| compound | symmetry | system | method | remark | calculated electronic band gap [eV] | expt. |
|---|---|---|---|---|---|---|
| alpha-Ga2O3 | - | under +0.75% shear between [0001] and [11-20] | HSE | - | 4.60 | unstrained Ga2O3 (α, corundum, R-3c): band gap = 5.1 eV |
| Ru4PtGa5 | P4/mmm | - | r²SCAN | - | 0.00 | - |
| GaS | P-3m1 | - | revPBE0 | - | 3.29 | GaS (phase not stated): band gap = 2.5 eV (indirect, bulk) |
| InGa2Al3N6 | Amm2 | - | TPSS | - | 1.55 | - |
| Fr2KI3 | P-3m1 | P3m1 order with 17% unlike pairs | CAM-B3LYP | - | 7.03 | - |
| TaMo4Se10 | P1 | at 3 GPa | HSE06+D3(BJ) | - | 0.00 | - |
| C6H10Cl4N4Pt | P-1 | at 1 gigapascals | rev-vdW-DF2 | - | 2.22 | - |
| ZrVMoN3 | I4mm | - | r²SCAN | - | 0.00 | - |
| keatite (SiO2) | P4_32_12 | uniaxially strained by -1.5% along [001] | GGA-PBEsol | - | 5.61 | unstrained SiO2 (amorphous, fused silica): band gap = 8.7 eV |
| C5H8Te3 | C2/c | at 6 gigapascals | HSE06+D3 | - | 0.62 | - |
| ordered ZrS0.5Te1.5 | Pm | using the Ti2STe3 cell parameters | HSE | - | 0.00 | - |
| Fe5Ge2 | C2/m | ferromagnetic | vdW-DF-cx | - | 0.00 | - |
| Ta5Mn4Co | P4/mmm | - | HSE | - | 0.00 | - |
| LaAuZn2Si | Imm2 | uniaxially strained by +1.2% along [100] | r²SCAN | - | 0.00 | - |
| Ni5Ag4 | I4/mmm | using the Pd5Ag4 cell parameters | r²SCAN | - | 0.00 | - |
| MgIn2SeSTe2 | Pc | - | HSE | - | 1.77 | - |
| CaLaAuCd | F-43m | using the CaLaAuZn cell parameters | SCAN+rVV10 | - | 0.00 | - |
| Hg2C | Fm-3m | - | LDA (VWN) | - | 0.00 | - |
| rhombohedral P | - | uniaxially strained by -1% along [1-100] | HSE06+D3(BJ) | - | 0.00 | unstrained P (black phosphorus (orthorhombic), Cmce): band gap = 0.33 eV (4.4 K, scanning tunneling spectroscopy) |
| SrTiO3 | Imma | - | evGW@r2SCAN | - | 4.04 | SrTiO3 (Pm-3m): band gap = 3.2 eV (298 K) |
| HfV2WO10 | P4 | - | mBJ | doubtful: the cell's symmetry or starting geometry may have kept it from a lower structure | 1.81 | - |
| C20H18 | C2 | at 4.5 gigapascals | PBE0 | - | 4.32 | - |
| PbSnZnSe3 | I4mm | at 2 GPa | HSE | - | 0.00 | - |
| Sn2BiNbO6 | R3 | - | GW (G0W0 from r2SCAN) | - | 3.02 | - |